Computed values

## wurtzite GaN (space group P63mc)
r²SCAN results
volume: 11.4 Å3/atom
experiment: volume 11.52 Å³/atom (diffraction)